First-principles data

hybrid DFT (HSE06) predicts that wurtzite Al0.67Sc0.33N with substitutional Be on 6.25% of cations, charge-compensated by N vacancies on 2.08% of the N sublattice (no applied stress, one SQS realization with cell contents Al29Sc16Be3N47) (remark: not checked against measurements) has a lattice parameter a of 3.256 Å and a lattice parameter c of 4.980 Å.
In experiments on Sc3SnB (Pm-3m), a = 4.571 Å (diffraction). DFT (r2SCAN) predicts that the scandium tin boride Sc3SnB (space group Pm-3m, no. 221) has a lattice parameter a of 4.647 Å.
DFT (r2SCAN) gives Mg/Hf co-doped zinc-blende GaN (16.7% Mg and 16.7% Hf, as fractions of cation sites) (no applied stress, one SQS realization with cell contents Ga32Mg8Hf8N48) (remark: not checked against measurements) a lattice parameter a of 4.607 Å.
r2SCAN+rVV10 predicts that SrTiO3 (perovskite, 8 f.u.) with 1 Al-for-Ti and 1 Ta-for-Ti substitutions (lowest-energy configuration found, zero stress, space group Pm, pseudocubic axes with a ≤ b ≤ c) (remark: not checked against measurements) has a lattice parameter a of 3.889 Å, a cell parameter along the b axis of 3.889 Å, a c of 3.906 Å, a unit-cell volume per formula unit (V/Z) of 59.08 Å^3 and an average cation–anion–cation bond angle between linked octahedra of 173.0 deg.
r2SCAN+rVV10 predicts that the polar Pca2₁ phase of Hf0.5Zr0.5O2 with 3.12 cat.% Sr and compensating vacancies on 1.56% of O sites ((001)-oriented film at 0% biaxial strain, single Zr16Hf15SrO63 special quasirandom structure) (remark: not checked against measurements) has a lattice parameter a of 5.262 Å, a unit-cell edge b of 5.046 Å and a lattice parameter c of 5.087 Å.
DFT (LDA) gives polar orthorhombic (Pca21) Hf0.5Zr0.5O2 with Al on 18.8% of the cation sites and compensating vacancies on 4.69% of the O sites (stress-free, one quasi-random Hf13Zr13Al6O61 cell) (remark: not checked against measurements) a lattice parameter a of 5.128 Å, a unit-cell edge b of 4.931 Å and a lattice parameter c of 5.012 Å.
DFT (LDA) gives Mg/Si co-doped rocksalt GaN with 4.17% Mg and 4.17% Si on the cation sites (no applied stress, one SQS realization with cell contents Ga44Mg2Si2N48) (remark: not checked against measurements) a lattice parameter a of 4.175 Å.
r2SCAN+rVV10 predicts that rock salt GaN with Yb on 8.33% of the cation sites (stress-free, one quasi-random Ga44Yb4N48 cell) (remark: not checked against measurements) has a lattice parameter a of 4.269 Å.
DFT (LDA) predicts that Zn/Ti co-doped zinc-blende AlN (12.5% Zn and 12.5% Ti, as fractions of cation sites) (no applied stress, one SQS realization with cell contents Al36Zn6Ti6N48) (remark: not checked against measurements) has a lattice parameter a of 4.388 Å.
DFT (r2SCAN) predicts that Li/In co-doped rocksalt ZnO with 4.17% Li and 4.17% In on the cation sites (no applied stress, one SQS realization with cell contents Zn44Li2In2O48) (remark: not checked against measurements) has a lattice parameter a of 4.280 Å.
DFT (r2SCAN) gives polar Pca2₁ orthorhombic ZrO2 ((001) epitaxial film, in-plane biaxial strain -3%) (remark: not checked against measurements) a lattice parameter a of 5.127 Å, a unit-cell edge b of 4.920 Å and a lattice parameter c of 5.202 Å.
DFT (PBEsol) predicts that the hafnium nickel silicide HfNi2Si2 (space group I4/mmm, no. 139) has a lattice parameter a of 3.7111 Å and a c of 9.611 Å.
DFT (PBEsol) gives B1-phase Al0.75Sc0.25N with Ge occupying 18.8% of the cation sites and 6.25% of the cation sites vacant for charge compensation (no applied stress, one SQS realization with cell contents Al24Sc12Ge9N48) (remark: not checked against measurements) a lattice parameter a of 4.206 Å.
In experiments on Ni2Al3 (P-3m1), a = 4.036, c = 4.9 Å (Ni2Al3 type). DFT (r2SCAN) gives the Ni-Al compound Ni2Al3 (space group P-3m1, no. 164) a lattice parameter a of 4.002 Å and a c of 4.866 Å.
DFT (PBEsol) gives layered hexagonal (held flat) GaN with Lu on 16.7% of the cation sites (stress-free, one quasi-random Ga40Lu8N48 cell) (remark: not checked against measurements) a lattice parameter a of 3.411 Å and a lattice parameter c of 4.681 Å.
DFT (LDA) predicts that Dy-substituted anatase TiO2 with 2 Dy on the Ti sublattice and 1 vacancy on the O sublattice per 16 f.u. (lowest-energy config. found, stress = 0, SG Pm, ideal anatase axes a ≤ b) (remark: not checked against measurements; the anatase cell is probably only metastable) has a lattice parameter a of 3.765 Å, a cell parameter along the b axis of 3.774 Å, a c of 9.840 Å, a unit-cell volume per formula unit (V/Z) of 34.96 Å^3 and a maximum lattice angle deviation from 90° of 0.1 deg.